First-principles data

t-HfO2 was studied in vdW-DF-cx, where its V/N equals 11.0 A^3/atom. In experiments on HfO2 (P21/c), the volume is 11.53 Å³/atom (diffraction). Within PW91, AlN (F-43m) (at 3 GPa) is found to have an enthalpy difference with respect to wurtzite of 21.96 meV/atom.